Within PET-OMAD-S (machine-learned potential), Zn3STe2 in I4/mmm is found to have a V/N of 20.8 A^3/atom.
Within PET-OMAD-S (machine-learned potential), AuCuSb in Pmm2 (-1% biaxial strain in the (001) plane) is found to have a V/N of 18.1 A^3/atom.
Ni3Ag3Sn2 in Pm (-1.6% uniaxial strain along [100]) was studied in DFT-PBEsol, where its V/N equals 15.3 A^3/atom.
Within MACE-MPA-0 (machine-learned potential), B-type Sc2O3 in C2/m (+1.5% uniaxial strain along [001]) is found to have a V/N of 11.5 A^3/atom. As measured, unstrained Sc2O3 (Ia-3) has a volume of 11.80 Å³/atom (diffraction).
Within PW91, CaF2 in P42/mnm (+1.2% biaxial strain in the (001) plane) is found to have a V/N of 16.4 A^3/atom. As measured, unstrained CaF2 (Fm-3m) has a volume of 13.50 Å³/atom (100 K, diffraction).
Within rev-vdW-DF2, Sc2Ge2Te5 in P-3m1 (+3% biaxial strain in the (0001) plane) is found to have a V/N of 29.6 A^3/atom.
Ag4AsCl in R-3m was studied in DFT-PBEsol, where its V/N equals 19.1 A^3/atom.
GaAl2Sb3 in Imm2 (+0.75% uniaxial strain along [010]) was studied in DFT-PBEsol, where its V/N equals 29.2 A^3/atom.
CdZn5O6 in P3m1 (at 4 GPa) was studied in WC, where its V/N equals 12.1 A^3/atom.
HfTiN in Pmn21 was studied in PET-OMAD-S (machine-learned potential), where its V/N equals 13.5 A^3/atom.
Within RPBE, rock-salt NaF is found to have a V/N of 14.1 A^3/atom. Experimentally, NaF (Fm-3m) has a volume of 12.44 Å³/atom (303 K, diffraction).
BaMnPAs in I4/mmm (at 1 GPa) was studied in MACE-MPA-0 (machine-learned potential), where its V/N equals 21.6 A^3/atom.
Within DFT-PBE, FeCoB in Pbcm is found to have a V/N of 8.9 A^3/atom.
PbHgSe2 in P-6m2 was studied in rev-vdW-DF2, where its V/N equals 36.1 A^3/atom.
Within DFT (LDA), TaPtS4 in P2/m is found to have a V/N of 18.3 A^3/atom.
Sn5Si3 in P3m1 was studied in GFN1-xTB (tight binding), where its V/N equals 29.1 A^3/atom.